{"formula": "RbSrLaTeO6", "sg": "F-43m", "xc": "MACE-MPA-0 (machine-learned potential)", "volume [Å³ per atom]": 16.0}
{"formula": "tetragonal NbTiN2", "sg": "P4/mmm", "case": "at the lattice parameters of ZrNbN2", "xc": "PBEsol", "density of electronic states g(E) within roughly 0.2 eV on either side of the Fermi level [states/eV per atom]": 0.544}
{"formula": "SnSiC2", "sg": "R3m", "case": "+2.4% biaxial strain in the (0001) plane", "xc": "PBEsol", "E(ε) − E(0) [meV atom⁻¹]": 17.89, "average in-plane stress (tensile positive) [GPa]": 8.852}
{"formula": "YSc4GaN6", "sg": "Cm", "xc": "SevenNet-0+D3(BJ) (machine-learned potential)", "volume [Å³ per atom]": 11.6}
{"formula": "delta-HfN", "case": "-1% biaxial strain parallel to (001)", "xc": "PET-OMat-S (machine-learned potential)", "minimum optical phonon frequency ω_min at the Γ point (imaginary modes negative) [cm⁻¹]": 463.5}
{"formula": "monoclinic Bi5Sb3S12", "sg": "Pm", "xc": "r²SCAN+rVV10", "remark": "doubtful: it includes the strain energy of another functional's geometry", "heat of formation [eV/atom]": -0.45}
{"formula": "In2GaAsSb2", "sg": "C2", "case": "C2 order with 56% unlike pairs", "xc": "TPSS", "remark": "doubtful: it includes the strain energy of another functional's geometry", "ΔE vs. Imm2 order [meV atom⁻¹]": 8.651}
{"formula": "trigonal ordered SnS0.6Se1.4", "sg": "P3m1", "case": "+3% (0001) biaxial strain, out-of-plane dimension fixed", "xc": "HSE06@PBE", "computed bandgap energy [eV]": 1.38}
{"formula": "orthorhombic ordered CdS0.2Se0.4Te0.4", "sg": "Imm2", "xc": "MS2", "harmonic mean of the directional hole effective masses [m_e]": 0.216}
{"formula": "half-Heusler PtTiGe", "case": "-0.8% biaxial strain parallel to (001)", "xc": "PBE", "remark": "doubtful", "electron effective mass m* [m_e]": 0.53}
{"formula": "tetragonal ZnLiCsF4", "sg": "P4/mmm", "xc": "PBE+D3", "electron effective mass m* [m_e]": 0.53}
{"formula": "rutile ZnF2", "sg": "P42/mnm", "case": "-1.5% uniaxial strain along [001]", "xc": "HSE06@PBE", "computed bandgap energy [eV]": 5.98, "experiment": "unstrained ZnF2 (P42/mnm): band gap 7.0 eV"}
{"formula": "B2 RhAl", "sg": "Pm-3m", "xc": "PBE", "remark": "without LO-TO splitting", "highest Γ-point phonon frequency [cm⁻¹]": 275}
{"formula": "ordered Cd0.5Zn0.5Cl2", "case": "2D sheet, biaxially strained in plane by +1.2%", "xc": "HSE06@PBE", "computed bandgap energy [eV]": 5.28}
{"formula": "Si2GeSn", "sg": "P-4m2", "case": "-2% uniaxial strain along [001]", "xc": "GFN1-xTB (tight binding)", "remark": "without LO-TO splitting", "highest Γ-point phonon frequency [cm⁻¹]": 354}
{"formula": "Cs2PdI6", "sg": "Fm-3m", "case": "+1% uniaxial strain along [110]", "xc": "HSE06", "computed direct gap E_g,dir [eV]": 0.510}
{"formula": "AlB2-type MoB2", "case": "+1.5% shear, axes [0001] and [11-20]", "xc": "r2SCAN", "mean NN distance [angstrom]": 1.960, "minimum distance from B to its nearest neighbors [angstrom]": 1.743, "longest B–X distance (X = first-shell neighbor) [angstrom]": 1.744}
{"formula": "RbZn4As3", "sg": "P4/mmm", "case": "+1.6% uniaxial strain along [110], other dimensions held", "xc": "PBEsol+D3(BJ)", "E(ε) − E(0) [meV atom⁻¹]": 1.195, "uniaxial stress (tension positive) [GPa]": 1.199}
{"formula": "tetragonal ZrSi4GeN8", "sg": "I-4", "xc": "r2SCAN", "remark": "doubtful", "harmonic mean of the directional hole effective masses [m_e]": 2.044}
{"formula": "orthorhombic PbCoGe2O7", "sg": "Cmcm", "xc": "r2SCAN", "total magnetic moment per atom [μB per atom]": 0.00}
{"formula": "tetragonal ScCuS2", "sg": "I-42d", "xc": "PBE", "computed bandgap energy [eV]": 1.15, "experiment": "ScCuS2 (P3m1): band gap 2.05 eV (powder, diffuse reflection spectroscopy)"}
{"formula": "trigonal ordered In0.25Ga0.75As0.5Sb0.5", "sg": "P3m1", "xc": "PBE", "volume [Å³ per atom]": 28.4}
{"formula": "cubic TiCuLa2S6", "sg": "Fm-3m", "xc": "PBEsol", "volume [Å³ per atom]": 19.8}
{"formula": "monoclinic ordered Sn0.25Ge0.375Si0.375", "sg": "Cm", "case": "uniaxial [001] strain of +0.8%", "xc": "PBE", "volume [Å³ per atom]": 25.4}